Calculated properties

compound	space group	system	functional	remark	ionization potential [eV]	measured
InGaAlP3	P3m1	(11-20) surface, 5.9 Å film	MS2	-	5.68	-
MoPBr	-	freestanding sheet	r2SCAN	doubtful	3.55	-
magnesium metatitanate	-	slab model of the (0001) surface, approximately 9 Å thick, with Sr on the outermost Mg sites	r²SCAN+rVV10	-	3.35	-
lead(II) sulfite	-	freestanding sheet	HSEsol	-	6.58	-
CdZnF4	#65	(010)-oriented surface, 14.0-Å-thick slab	PBE0@PBE	-	10.56	-
In2SeS	#156	freestanding sheet, layer count 2	revPBE+D3(BJ)	-	5.46	-
Mg2Cd2Se3Te	#156	(11-20)-oriented surface, 4.4-Å-thick slab	PBE	-	6.01	-
chalcopyrite AGS	#122	(110)-oriented surface, 4.1-Å-thick slab	HSE06+D3(BJ)-ATM	-	7.01	-
RbAsF6	R-3	(11-20) surface, 3.9 Å film	PBE	-	9.16	-
rutile germanium oxide	-	(100)-oriented surface, 11.1-Å-thick slab	PBEsol	-	8.35	-
chalcopyrite copper indium disulfide	#122	(110)-oriented surface, 5.9-Å-thick slab	PBE	-	5.23	CuInS2 (I-42d): ionisation energy = 5.05 eV
SrBiSbO6	P312	(11-20) surface, 10.9 Å film	HSE06@PBE	-	8.39	-
zinc telluride	#181	(10-10)-oriented surface, 9.9-Å-thick slab	HSE06@PBE	-	5.19	ZnTe (F-43m): ionisation energy = 5.79 eV
tantalum(V) oxide	#65	(110)-oriented surface, 7.3-Å-thick slab	PBE0@PBE	-	8.22	-
chalcopyrite copper indium selenide	-	(110)-oriented surface, 4.1-Å-thick slab	HSE06	-	5.85	CuInSe2 (I-42d): ionisation energy = 5.65 eV (single crystal, (011) face, photoelectron spectroscopy)
orthorhombic distrontium silicide	-	(010)-oriented surface, 10.3-Å-thick slab	PBE+D3(BJ)	-	1.88	-
Ba2SnO4	I4/mmm	(001) surface, 13.4 Å film	HSE06@PBE	-	4.95	-
orthorhombic germanium monoselenide	-	freestanding sheet, layer count 4	r2SCAN	-	4.72	GeSe (orthorhombic layered, Pnma): ionisation energy = 5.48 eV (XPS)
TiGe2O6	#5	(001)-oriented surface, 17.6-Å-thick slab	MS2	-	8.33	-
TiSTe	-	Te_Ti^{0} center in a sheet, with +3% equibiaxial in-plane strain applied to a 36-atom cell	PBEsol	doubtful	4.99	-
aluminium niobate	#60	(010)-oriented surface, 16.9-Å-thick slab	PBE0	-	8.27	-
TaNbO5	#11	(010)-oriented surface, 7.7-Å-thick slab	HSE06@PBE	-	7.65	-
M'-lutetium orthotantalate	#13	(010)-oriented surface, 16.2-Å-thick slab	PBEsol	-	7.71	-
Al6Te2SSe3	-	freestanding sheet	PBE+D3	doubtful	5.35	-